* nickeline (NiAs): DFT-PBEsol volume per atom 13.9 Å^3/atom [measured: volume 14.07 Å³/atom (diffraction)]